Crystal; Symmetry; System; Method; Remark; Result; measured
In₄Ga₃P₃As₄; Cm, monoclinic; neutral gallium-on-arsenic antisite defect (site 1 of 4), supercell size: 42 atoms, reference: pure elements; N12; doubtful: it includes the strain energy of another functional's geometry; energy of formation 2.06 eV; -
RbAgHgSe₂ (rubidium silver mercury selenide); C2/m, monoclinic; (010)-oriented surface, thickness t = 6.6 Å; HSEsol; -; calculated VBM–CBM gap 1.88 eV; -
Mg₂CdHg₄Te₇ (magnesium cadmium mercury telluride); Cm, monoclinic; neutral interstitial tellurium, cell size N_atoms = 42; r²SCAN; -; maximum host-atom displacement 1.373 angstrom; -
CsAsF₄; C2, monoclinic; -; r²SCAN; -; volume per atom 21.3 Å³ per atom; CsAsF4 (P21): volume = 21.10 Å³/atom (diffraction)
MnP-type WP; Pnma; (110) surface, 5.6 Å film; GGA-PBEsol; -; surface energy 2.57 J/m2; -
InAl₂NP₂; I4̄m2, tetragonal; nitrogen-site carbon, 1 of 5 replaced; mTASK; -; "M_tot per cell 1 μ_B; maximum spin magnetic moment on a single atom 0.414 μ_B"; -
ordered Ba₀.₅Sr₁.₅Zn₄AlSn₃; Fmm2, orthorhombic; -; r²SCAN+SOC; doubtful: it includes the strain energy of another functional's geometry; mixing energy relative to Ba₂Zn₄AlSn₃ and Sr₂Zn₄AlSn₃ in the P4̄m2 structure 2.561 meV/atom; -
intermetallic Ti₆CrGa₅(001) surface; Immm, orthorhombic; thickness t = 6.0 Å; PBEsol+DMFT; -; "maximum PM-phase persistent d-shell moment 1.314 μ_B; maximum instantaneous local moment of a d shell 2.428 μ_B; mass enhancement factor 1.470"; -
Fe₃Al₂Si₃ (iron aluminum silicide); P1̄, triclinic; iron-site hafnium (12-fold site), 1 of 12 replaced; MACE-MPA-0 (machine-learned potential); -; substitution energy E_sub 2.56 eV; -
intermetallic Ti₄TaRu; C2/m, monoclinic; -; HSE; -; DOS near EF (about ±0.4 eV) 0.690 states/eV per atom; -
intermetallic CrRh₇; Fm3̄m, cubic; chromium-site manganese, 1 of 4 replaced; BEEF-vdW; -; "DOS near EF (about ±0.4 eV) 1.204 states/eV per atom; spin polarisation of the electronic states near the Fermi level 15.32 %; maximum spin magnetic moment on a single atom 3.547 μ_B"; -
intermetallic W₆Ag(101̄0) surface; R3̄, rhombohedral; thickness t = 6.9 Å; EAM (force field); -; surface energy 2.05 J/m2; -
intermetallic Ta₂IrCo₂; P4/mbm, tetragonal; -; GGA-PBEsol; -; formation enthalpy -0.39 eV atom⁻¹; -
Zr4ZnInC2; P-6m2; -; r²SCAN; -; "unit cell dimension a 3.337 angstrom; unit cell dimension c 14.73 angstrom"; -
intermetallic Sc₁₀Ga₃Bi₃; P6̄2m, hexagonal; neutral interstitial bismuth, cell size N_atoms = 32; SOGGA; -; DOS near EF (about ±0.4 eV) 0.865 states/eV per atom; -
intermetallic Mg₃La₄; Cmmm, orthorhombic; neutral lanthanum vacancy (14-fold site), cell size N_atoms = 28; r²SCAN; -; DOS near EF (about ±0.4 eV) 1.242 states/eV per atom; -
HfMo2S6; P-31m; -; rev-vdW-DF2; -; calculated VBM–CBM gap 0.00 eV; -
PdTe (palladium telluride); R3m, rhombohedral; -; r²SCAN+rVV10; -; DOS near EF (about ±0.2 eV) 0.427 states/eV per atom; -
AuAg₂S₂ (gold silver sulfide); I4/mmm, tetragonal; sulfur-site selenium, 1 of 10 replaced; r²SCAN+D3(BJ); -; substitution energy E_sub 0.21 eV; -
Pb₄SnSe₂Te₃; C2/m, monoclinic; -; GGA-PBEsol; "doubtful: it relaxed to a cell whose proportions differ from the given one's by over 8%; without LO-TO splitting"; highest Γ-point phonon frequency 135 1/cm; -
intermetallic PdAu₂Ag₅; Pbam, orthorhombic; -; r²SCAN; -; "unit cell dimension a 5.733 angstrom; b 11.45 angstrom; unit cell dimension c 4.136 angstrom"; -
InFeF₃ (indium iron fluoride); Pm3̄m, cubic; indium-site lead, 1 of 8 replaced; GGA-PBEsol; -; substitution energy E_sub 0.69 eV; -
ordered Zn₀.₅Cd₀.₅SnO₃; R3, rhombohedral; -; PBEsol+D3; -; "directional harmonic mean hole mass ⟨1/mh*⟩⁻¹ 2.249 m0; mixing energy relative to ZnSnO₃ and CdSnO₃ in the R3c structure 14.45 meV/atom"; -
Ga₆P₃As₂Sb; Cm, monoclinic; arsenic-site tin (site 2 of 2), 1 of 6 replaced; r²SCAN+D3(BJ); doubtful; substitution energy E_sub 1.79 eV; -